First-principles data

Co3LiO6 (C2/m) (+1% (001) biaxial strain) was studied in PET-OMat-S (machine-learned potential), where its V/N equals 10.3 Å^3/atom.
Within PET-MAD-S 1.6 (machine-learned potential), tetragonal zirconia is found to have a V/N of 11.3 Å^3/atom. When ZrO2 (P42/nmc) is measured, the volume is 11.16 Å³/atom (diffraction).
Within PBE, Hf3ZrN4 (R-3m) is found to have a V/N of 11.8 Å^3/atom.
purple plague (AuAl2) (+1.5% uniaxial strain parallel to [001]) was studied in PBEsol, where its mass per unit volume equals 7.691 g/cm3, its average nearest-neighbor distance equals 2.601 Å, its shortest Au nearest-neighbour distance equals 2.601 Å, its longest Au–X distance (X = first-shell neighbor) equals 2.601 Å and its average transverse strain equals -0.589 %. Measurements on unstrained AuAl2 (C1, Fm-3m) find a density of 7.5 g/cm³.
double perovskite MoZnBa2O6 was studied in MACE-MPA-0 (machine-learned potential), where its V/N equals 13.9 Å^3/atom.
Within PBEsol, In3TiO6 (R3) is found to have a lattice parameter a of 5.456 Å, a lattice parameter c of 14.28 Å, a mass per unit volume of 6.608 g/cm3, an average nearest-neighbor distance of 2.052 Å, a shortest In nearest-neighbour distance of 2.127 Å and a longest In–X distance (X = first-shell neighbor) of 2.331 Å.
Within GW (G0W0@PBE), SnGeTi2O8 (P3) is found to have a calculated smallest valence-to-conduction band gap at the same k-point of 6.011 eV.
ordered Sc0.5Al0.5N (P-3m1) was studied in PBEsol, where its V/N equals 9.8 Å^3/atom.
Within LDA, TiSTe (R3m) (at 2 GPa) is found to have a V/N of 20.7 Å^3/atom.
δ2-molybdenum mononitride (+0.75% (0001) biaxial strain) was studied in PBEsol, where its V/N equals 9.9 Å^3/atom. Experiment gives unstrained MoN (P63mc) a volume of 10.01 Å³/atom (diffraction).
Within LDA, Ga4N (Pm-3m) is found to have a min. optical phonon freq. at Γ (imag. as negative) of -129.5 1/cm.
Zn2YbSb2 (P-3m1) was studied in PET-OMat-S (machine-learned potential) (remark: doubtful: it relaxed to a cell whose proportions differ from the given one's by over 8%), where its VRH shear modulus G equals 15.09 GPa, its isotropic Young's modulus in the Voigt–Reuss–Hill (VRH) scheme equals 41.58 GPa, its elastic stiffness coefficient c11 equals 77.11 GPa, its elastic stiffness coefficient c12 equals 61.80 GPa, its elastic stiffness coefficient c13 equals 35.44 GPa and its elastic stiffness coefficient c33 equals 92.67 GPa.